{"formula": "hexagonal VHfN₂", "sg": "P6̄m2", "xc": "DFT-PBE", "ΔEf [eV atom⁻¹]": -1.2}
{"formula": "WZ InAs", "experimental value": "InAs (F-43m): volume = 27.79 Å³/atom (diffraction)", "xc": "MACE-MPA-0 (machine-learned potential)", "V/N [Å^3/atom]": 30}
{"formula": "KLiSnN2", "sg": "P-4m2", "case": "-1% biaxial strain in the (100) plane", "xc": "DFT-PBEsol", "remark": "doubtful", "hole eff. mass (directional harmonic avg.) [m_0]": 1.854}
{"formula": "orthorhombic SnZnPAs", "sg": "Pmm2", "case": "uniaxial [010] strain of -0.5%", "xc": "revPBE+D3(BJ)", "V/N [Å^3/atom]": 23}
{"formula": "tetragonal VHf₃O₈", "sg": "P4̄m2", "case": "at 6 GPa", "xc": "PET-OMat-S (machine-learned potential)", "V/N [Å^3/atom]": 11}
{"formula": "rhombohedral GaAlY₂O₆", "sg": "R3", "xc": "DFT-r2SCAN", "V/N [Å^3/atom]": 12}
{"formula": "monoclinic Mg₆SSe₅", "sg": "Cm", "xc": "DFT-PBE", "electron effective mass [m_0]": 0.21}
{"formula": "orthorhombic Mo₂WTaSe₈", "sg": "Pmm2", "case": "[100]–[001] shear strain: +1.12%", "xc": "DFT (LDA)", "remark": "doubtful", "density of states N(E) averaged over approximately EF ± 0.4 eV [states/eV per atom]": 0.268}
{"formula": "CaMg2", "sg": "P63/mmc", "experimental value": "formation enthalpy = -39.4 kJ/mol (by acid solution calorimetry)", "xc": "r2SCAN+D3(BJ)", "remark": "doubtful: it includes the strain energy of another functional's geometry", "ΔEf [eV atom⁻¹]": -0.1}
{"formula": "trigonal SnCuAuSb", "sg": "P3m1", "xc": "PET-MAD-S 1.6 (machine-learned potential)", "bulk modulus [GPa]": 84}
{"formula": "tetragonal In₂Pt", "sg": "I4/mcm", "xc": "PET-OMat-S (machine-learned potential)", "modulus of rigidity (Hill average) [GPa]": 24.71, "isotropic Young's modulus in the Voigt–Reuss–Hill (VRH) scheme [GPa]": 67.92, "elastic tensor component C11 [GPa]": 124.0, "elastic tensor component C12 [GPa]": 72.98, "elastic tensor component C13 [GPa]": 65.34, "elastic tensor component C33 [GPa]": 156.3}
{"formula": "Ga2AlSbAs2", "sg": "Cm", "xc": "DFT-r2SCAN", "V/N [Å^3/atom]": 25}
{"formula": "HfTiFe2H2", "sg": "Amm2", "case": "+1.6% biaxial strain in the (001) plane", "xc": "DFT-PBE", "density of states N(E) averaged over approximately EF ± 0.2 eV [states/eV per atom]": 0.784, "spin polarisation near the Fermi level [%]": -5.03, "elastic strain energy [meV/atom]": 4.631, "direction-averaged in-plane stress σip (positive for tension) [GPa]": 4.351}
{"formula": "trigonal BAl₃P₂As₂", "sg": "P3m1", "xc": "DFT (LDA)", "remark": "doubtful", "mean clamped-ion dielectric constant": 10.07, "long-wavelength index of refraction (isotropic average)": 3.173}
{"formula": "monoclinic AlGaInN₃", "sg": "Cm", "case": "(001) biaxial strain, ε∥ = -1.5%, ε⊥ = 0", "xc": "DFT-PBEsol", "elastic strain energy [meV/atom]": 7.304, "direction-averaged in-plane stress σip (positive for tension) [GPa]": -6.315}
{"formula": "monoclinic ordered Ge₀.₂₅Si₀.₇₅C", "sg": "Cm", "case": "biaxially strained by -1% in the (001) plane", "xc": "DFT-PBE", "a-axis lattice constant [Å]": 9.788, "cell parameter along the b axis [Å]": 2.834, "lattice constant c [Å]": 6.694, "crystal density [g/cc]": 3.805, "mean distance to the closest neighbouring atom [Å]": 1.796, "shortest C–neighbor distance in the first coordination shell [Å]": 1.522}